r2SCAN predicts that Cu substituting for In in spinel CdIn2O4 in Fd-3m (1 in 8) has a calculated widest band gap in the vicinity of the Fermi level of 0.959 eV and a calculated HOMO-LUMO gap of 0.959 eV.
HSE06@PBE predicts that a neutral S-site vacancy in ordered GaSe0.5S0.5 in R3m (28-atom cell) has a calculated widest band gap in the vicinity of the Fermi level of 1.302 eV and a calculated HOMO-LUMO gap of 1.302 eV.
BLYP+D3 predicts that a neutral Sn-site vacancy (site 1 of 2) in Sn2Cd3MgO6 in Pm (24-atom cell) has a calculated widest band gap in the vicinity of the Fermi level of 0.599 eV and a calculated HOMO-LUMO gap of 0.599 eV.
HSE06 gives Sb incorporated on the Te sublattice (site 5 of 6) in ZnCd5Te6 in Pm (1 in 12) a calculated widest band gap in the vicinity of the Fermi level of 1.284 eV and a calculated HOMO-LUMO gap of 0.000 eV.
rev-vdW-DF2 gives a neutral Se interstitial in AgYSr2Se4 in P2/m (32-atom cell) a calculated widest band gap in the vicinity of the Fermi level of 0.822 eV and a calculated HOMO-LUMO gap of 0.822 eV.
HSE06 gives Pb incorporated on the Tl sublattice (next to 3 S) in Tl3SCl in C2/m (1 in 18) a calculated widest band gap in the vicinity of the Fermi level of 0.502 eV and a calculated HOMO-LUMO gap of 0.000 eV.
HSE06 predicts that a neutral La-site vacancy (site 1 of 2) in HfLa2SrO6 in R3 (40-atom cell) has a calculated widest band gap in the vicinity of the Fermi level of 3.256 eV, a calculated HOMO-LUMO gap of 2.292 eV, a total spin moment ms of the cell of 3 μB and a largest single-site spin moment (m_max) of 0.580 μB.
HSE06 predicts that a neutral S-site vacancy in YSO in Cmce (36-atom cell) has a calculated widest band gap in the vicinity of the Fermi level of 2.787 eV and a calculated HOMO-LUMO gap of 2.787 eV.
DD-r²SCANH predicts that a neutral interstitial O atom in ordered HfS0.2Se1.8 in P3m1 (45-atom cell) has a calculated widest band gap in the vicinity of the Fermi level of 1.036 eV and a calculated HOMO-LUMO gap of 1.036 eV.
HSE06+D3(BJ) gives Br incorporated on the O sublattice in O1-nickel dioxide in P-3m1 (5.56% Br) a calculated widest band gap in the vicinity of the Fermi level of 1.177 eV, a calculated HOMO-LUMO gap of 0.000 eV, a total spin moment ms of the cell of 1 μB and a largest single-site spin moment (m_max) of 0.461 μB.
HSE06 predicts that Mn incorporated on the Si sublattice in orthorhombic beryllium silicon nitride (1 in 8) has a calculated widest band gap in the vicinity of the Fermi level of 1.994 eV, a calculated HOMO-LUMO gap of 1.994 eV, a total spin moment ms of the cell of 3 μB and a largest single-site spin moment (m_max) of 2.673 μB.
r2SCAN gives a neutral Cd-site vacancy (site 1 of 2) in ordered Cd0.75Zn0.25S in Amm2 (32-atom cell) (remark: doubtful: the moment doesn't fit the electron count, so bands are partly filled on this k-mesh) a calculated widest band gap in the vicinity of the Fermi level of 1.627 eV and a calculated HOMO-LUMO gap of 0.000 eV.
HSE06 predicts that a neutral Ge vacancy in Ti3GeO8 in P-4m2 (48-atom cell) (remark: doubtful) has a calculated widest band gap in the vicinity of the Fermi level of 1.465 eV.
As measured, undoped In2O3 (corundum type, R-3c) has a band gap of 3.0 eV (approximate). PBE0 predicts that Au incorporated on the In sublattice in corundum-type indium(III) oxide (3.57% Au) has a calculated widest band gap in the vicinity of the Fermi level of 2.358 eV, a calculated HOMO-LUMO gap of 2.358 eV, a total spin moment ms of the cell of 2 μB and a largest single-site spin moment (m_max) of 0.951 μB.
SOGGA gives a neutral F-site vacancy in PbAgCsF6 in P312 (27-atom cell) (remark: doubtful) a calculated widest band gap in the vicinity of the Fermi level of 1.835 eV.
PBEsol predicts that Cl incorporated on the Se sublattice in Mn2Sr2OSe2F2 in I4/mmm (1 in 8) has a calculated widest band gap in the vicinity of the Fermi level of 0.360 eV and a calculated HOMO-LUMO gap of 0.000 eV.
HSE06 gives a neutral Y-site vacancy in AgYSrSTe2 in Cmcm (36-atom cell) (remark: doubtful: the cell, or its vacuum, may be too small for this result) a calculated widest band gap in the vicinity of the Fermi level of 1.212 eV, a total spin moment ms of the cell of 0.000 μB and a largest single-site spin moment (m_max) of 0.000 μB.
PBEsol predicts that Br incorporated on the F sublattice (site 3 of 3) in In2F3 in P-1 (1 in 18) has a calculated widest band gap in the vicinity of the Fermi level of 0.512 eV and a calculated HOMO-LUMO gap of 0.512 eV.
B1WC gives tetragonal PbTiO3 in P4mm a calculated widest band gap in the vicinity of the Fermi level of 3.120 eV and a calculated HOMO-LUMO gap of 3.120 eV.
HSEsol gives In incorporated on the Ga sublattice in Ga2CaAs2 in P63/mmc (1 in 28) a calculated widest band gap in the vicinity of the Fermi level of 0.452 eV and a calculated HOMO-LUMO gap of 0.452 eV.
r2SCAN gives Ga3BAs4 in P1 a calculated widest band gap in the vicinity of the Fermi level of 0.672 eV and a calculated HOMO-LUMO gap of 0.672 eV.
HSE06 gives Na incorporated on the K sublattice in ScK2CsP2O8 in P-3m1 (1 in 4) a calculated widest band gap in the vicinity of the Fermi level of 6.149 eV and a calculated HOMO-LUMO gap of 6.149 eV.
BLYP predicts that Na incorporated on the Ta sublattice (site 1 of 2) in Ta4SrO11 in P6322 (1 in 8) has a calculated widest band gap in the vicinity of the Fermi level of 3.278 eV and a calculated HOMO-LUMO gap of 0.000 eV.
As measured, undoped AgInTe2 (I-42d) has a band gap of 1.0 eV. HSE06 predicts that I incorporated on the Te sublattice in chalcopyrite silver indium telluride (1 in 16) has a calculated widest band gap in the vicinity of the Fermi level of 0.867 eV and a calculated HOMO-LUMO gap of 0.000 eV.
Experimentally, undoped ZnS (cubic, F-43m) has a band gap of 3.8 eV (single crystal). HSE06 predicts that C incorporated on the S sublattice (site 4 of 5) in zinc sulphide (ZnS) in Cm (1 in 20) has a calculated widest band gap in the vicinity of the Fermi level of 2.202 eV, a calculated HOMO-LUMO gap of 0.000 eV, a total spin moment ms of the cell of 2 μB and a largest single-site spin moment (m_max) of 0.650 μB.
r2SCAN gives neutral antisite Al on the Ga sublattice (site 2 of 3) in AlGa5P6 in P-4m2 (48-atom cell) a calculated widest band gap in the vicinity of the Fermi level of 1.839 eV and a calculated HOMO-LUMO gap of 1.839 eV.
HISS predicts that As incorporated on the N sublattice (site 4 of 6) in MoSrN3 in P1 (1 in 18) has a calculated widest band gap in the vicinity of the Fermi level of 1.583 eV and a calculated HOMO-LUMO gap of 1.583 eV.
r²SCAN+D3(BJ) gives Nb incorporated on the Ca sublattice in triclinic CaGe2O5 (16.7% Nb) (remark: doubtful: the moment doesn't fit the electron count, so bands are partly filled on this k-mesh) a calculated widest band gap in the vicinity of the Fermi level of 2.332 eV and a calculated HOMO-LUMO gap of 0.000 eV.
HSE06 predicts that a neutral O-site vacancy (next to 1 V) in WV2HfO10 in P4 (28-atom cell) (remark: doubtful) has a calculated widest band gap in the vicinity of the Fermi level of 2.075 eV.
LMBJ predicts that Sb incorporated on the S sublattice in cesium hydrogen sulfide (CsHS) in I4/m (1 in 8) (remark: doubtful) has a calculated widest band gap in the vicinity of the Fermi level of 1.640 eV and a calculated HOMO-LUMO gap of 1.003 eV.
LDA gives a neutral F vacancy (site 5 of 6) in a sheet of CaSb2F12 (30-atom cell) a calculated widest band gap in the vicinity of the Fermi level of 2.237 eV and a calculated HOMO-LUMO gap of 0.471 eV.
Experimentally, undoped MnGa2Se4 (I-4) has a band gap of 2.5 eV (single crystal, 298 K, optical absorption edge). HSE06 gives Ge incorporated on the Ga sublattice (site 2 of 2) in defect chalcopyrite manganese gallium selenide (25% Ge) (remark: doubtful: the moment doesn't fit the electron count, so bands are partly filled on this k-mesh) a calculated widest band gap in the vicinity of the Fermi level of 0.674 eV, a calculated HOMO-LUMO gap of 0.000 eV, a total spin moment ms of the cell of 9.5 μB and a largest single-site spin moment (m_max) of 4.452 μB.